| formula | symmetry | case | functional | remark | result | observed |
|---|---|---|---|---|---|---|
| Sr2Ti2Bi2OF2 | I4/mmm | - | PBEsol | - | volume 19.8 Å3/atom | - |
| AuCuSn$_{2}$ | P$\bar{6}$m2, #187 | +0.8% biaxial strain in the (0001) plane | PBE | - | computed E$_{gap}$ 0.00 eV | - |
| FeB-type TiSi | - | at 4 GPa | PBE | - | density of states N(E) averaged over approximately E$_{F}$ ± 0.2 eV 0.301 states/eV per atom | - |
| MnPt$_{5}$Ni$_{6}$ | P4/mmm, #123 | - | PBEsol | - | density of states N(E) averaged over approximately E$_{F}$ ± 0.4 eV 1.457 states/eV per atom; spin polarization near the Fermi level -21.47 %; largest local magnetic moment (spin contribution) 3.319 Bohr magnetons | - |
| Cr$_{2}$Te$_{3}$ | R$\bar{3}$, #148 | - | r2SCAN | - | net magnetic moment μ 1.21 μB/atom | CrTe1.5 (alloy, P-31c): saturation moment per atom 0.72 μB (5 K, magnetisation isotherm) |
| In$_{4}$AsSb$_{3}$ | P$\bar{4}$m2, #115 | at 3 GPa | PBE | without LO-TO splitting | maximum zone-center phonon frequency (no LO-TO splitting) 200 1/cm | - |
| R8 Si | R-3 | - | WC | - | computed E$_{gap}$ 0.00 eV | Si (phase not stated): band gap 1.17 eV (near 0 K) |
| Mn$_{2}$Fe$_{3}$ | Fmmm, #69 | - | PBEsol | - | a 2.768 angstrom; unit-cell edge length b 3.920 angstrom; c lattice constant 19.78 angstrom; density ρ 8.586 g cm⁻³; average nearest-neighbor distance 2.385 angstrom; minimum first-shell distance around Mn 2.365 angstrom | - |
| RuRhAl2 | Pm | - | r2SCAN | - | density of states N(E) averaged over approximately E$_{F}$ ± 0.4 eV 0.309 states/eV per atom; relative energy vs. the P2/m polymorph -3.66 meV atom⁻¹ | - |
| TaVC$_{2}$ | R$\bar{3}$m, #166 | - | PBE | - | density of states N(E) averaged over approximately E$_{F}$ ± 0.2 eV 0.420 states/eV per atom; Fermi velocity averaged over the Fermi surface 4.804 10⁵ m/s | - |
| Ta$_{3}$WO$_{8}$ | Cmmm, #65 | - | PBEsol | - | formation enthalpy -2.45 eV per atom | - |
| Li7NbO6 | R3 | +2% biaxial strain in the (0001) plane | PBEsol | - | m$_{h}$* (harmonic average over directions) 1.194 mₑ; E$_{strained}$ − E$_{unstrained}$ 3.842 meV atom⁻¹; average in-plane normal stress (+ tensile, − compressive) 3.264 GPa | - |
| InGaSbBr | P3m1, #156 | - | LDA | - | density of states N(E) averaged over approximately E$_{F}$ ± 0.2 eV 0.258 states/eV per atom | - |
| β-Cu$_{2}$P$_{2}$O$_{7}$ | - | - | PBEsol | - | volume 11.1 Å3/atom | volume 10.91 Å³/atom (diffraction) |
| Ag3Au3Sn2 | R3m | - | PBEsol | - | a 4.719 angstrom; c lattice constant 23.03 angstrom; density ρ 12.92 g cm⁻³; average nearest-neighbor distance 2.863 angstrom | - |
| NaF | F$\bar{4}$3m, #216 | - | LDA | - | volume 15.4 Å3/atom | NaF (Fm-3m): volume 12.49 Å³/atom (341 K, diffraction) |